Calculated properties

DFT-PBE gives orthorhombic nickel monosilicide (Pnma) an average volume per atom of 12.2 Å^3/atom. In experiments on it, the volume is 12.09 Å³/atom (diffraction). DFT-r2SCAN gives Ta3GaC2 (P-3m1) an average volume per atom of 13.2 Å^3/atom. DFT-r2SCAN predicts that Nb2V4ZnAl (P4/mmm) has an average volume per atom of 15.4 Å^3/atom. DFT-HSE06 gives BiThTiTaO8 (I-4) an average volume per atom of 13.1 Å^3/atom.